According to DFT (PBEsol), orthorhombic GaAl₃P₃As [Amm2] has an energy of mixing from Ga4P3As and Al4P3As in the Amm2 structure of -1.406 meV/atom. According to DFT (PBEsol), F substituting for O (site 1 of 4) in ZrTiO4 [C2/m] (1 in 24) has a lattice constant a of 10.83 Å, a lattice constant b of 3.905 Å, a lattice constant c of 7.820 Å, a mean distance from the doped site to its 3 nearest neighbours of 2.129 Å and a change in volume per atom of 0.615 %. According to PET-OMAD-S (machine-learned potential), alpha-quartz SiO2 [P3221] has a volume of 13 Å³/atom. In experiments on it, the volume is 12.57 Å³/atom (diffraction). At the DFT (r2SCAN) level, tetragonal Al₂CoRh [P4/mmm] shows a density of states within about 0.4 eV of the Fermi level of 0.269 states/eV per atom, a spin polarisation near the Fermi level of 38.55 % and a largest spin moment on one atom of 0.601 μB. At the DFT (LDA) level, a nanosheet of monoclinic SnZrS₂Se₂ [Pm] (2-layer stack) (remark: doubtful) shows a work function of 6.2 eV. At the DFT (PBEsol) level, a substitutional Pb impurity at the As site in tetragonal CuYAsP [P4/nmm] (doped with 12.5% lead) shows a lattice constant a of 3.812 Å, a lattice constant c of 9.645 Å, a mean distance from the doped site to its 8 nearest neighbours of 2.939 Å and a change in volume per atom of 1.931 %. At the DFT (PBEsol) level, the (110) surface of Fe2CoMn [P4/mmm] (3.9 Å film) shows a surface energy of 3.0 J/m2. At the DFT (PBE) level, In2CS [R3m] shows a formation energy of 0.2 eV/atom. At the DFT (PBE) level, monoclinic ordered HfGe₀.₅Si₁.₅ (100) [C2] (4.4-Å-thick slab) shows a work function of 4.1 eV. At the DFT (r2SCAN) level, monoclinic WGeSi (010) [Cm] (4.6-Å-thick slab) shows a density of states within about 0.2 eV of the Fermi level of 0.597 states/eV per atom. According to DFT (PBEsol), the (010) surface of rammelsbergite (NiAs2) [Pnnm] (8.6 Å film) has a density of states within about 0.2 eV of the Fermi level of 0.468 states/eV per atom. According to DFT (r2SCAN), a neutral Sb-on-As antisite defect (site 1 of 3) in monoclinic In₅PAs₃Sb [Cm] (30-atom supercell, referenced to the pure elements) has a formation energy of 0.4 eV. At the DFT (PBEsol) level, alpha-NiS (101̄0) [P6₃/mmc] (8.8-Å-thick slab) shows a density of states within about 0.2 eV of the Fermi level of 0.705 states/eV per atom. According to DFT (r2SCAN), a (112̄0) slab of Sn₂PdAu (≈8-Å-thick layer) has a work function of 4.5 eV. According to DFT (PBEsol), rhombohedral ordered Sn₀.₂₅Si₀.₂₅Ge₀.₅ (112̄0) [R3m] (slab thickness 4.1 Å, H-passivated) has an ionization energy of 5.0 eV. According to DFT (r2SCAN), a neutral vacancy on the Sc sublattice (site 3 of 4) in monoclinic Sc₇Cl₁₀ [C2/m] (supercell of 51 atoms) has a density of states within about 0.4 eV of the Fermi level of 0.481 states/eV per atom.